DFT results

[r2SCAN+rVV10] La3Cu3Bi4 (I-43d, No. 220): average volume per atom = 25.2 Å³/atom
[PBE0] ZrP2O7 (Pnnm): average volume per atom = 15.6 Å³/atom [expt.: ZrP2O7 (Pbca): volume 14.01 Å³/atom (diffraction)]